| Formula | Space group | System | Method | Formation energy from the elements [eV per atom] | measured |
|---|---|---|---|---|---|
| Cs2NaGaF6 | R-3m, no. 166 | - | r2SCAN+rVV10 | -3.1 | - |
| Y5Co2Te2 | Cmcm, no. 63 | - | DFT (r2SCAN) | -0.8 | - |
| potassium tetraperoxoniobate (K3Nb(O2)4) | I-42m, no. 121 | - | r2SCAN+rVV10 | -1.6 | - |
| Ga2TeS2 | Cc, no. 9 | - | hybrid DFT (HSE06) | -0.6 | - |
| MnV2O5 | Cmcm, no. 63 | - | r2SCAN+U | -2.4 | - |
| La3ZnO | Imma, no. 74 | - | r2SCAN+rVV10 | -1.4 | - |
| CaIn2Sb2 | P63/mmc | - | r2SCAN+rVV10 | -0.6 | - |
| Co2MnGe | Cmcm | - | DFT (r2SCAN) | -0.2 | Co2MnGe (Fm-3m): formation enthalpy -126.4 kJ/mol (powder, 298 K, high-temperature direct synthesis calorimetry) |
| chalcopyrite zinc silicon arsenide | I-42d, no. 122 | - | DFT (r2SCAN) | -0.3 | formation enthalpy -92.9 kJ/mol, or -0.241 eV/atom |
| In2VO5 | Pnma, no. 62 | - | DFT (r2SCAN) | -2.1 | - |
| Mg3CdSe4 | Pm-3m, no. 221 | - | r2SCAN+rVV10 | -1.3 | - |
| Ba15CaSn8O32 | Cm, no. 8 | - | r2SCANh | -2.6 | - |
| Cu7In8GeTe16 | I-4 | no spin | HSEsol | -0.3 | - |
| W7TeO24 | P1, no. 1 | - | DFT (r2SCAN) | -2.1 | - |
| In2Te2S | R3m, no. 160 | - | r2SCAN+rVV10 | -0.5 | - |
| Sc2Ti2O7 | Fd-3m, no. 227 | - | hybrid DFT (HSE06) | -3.4 | - |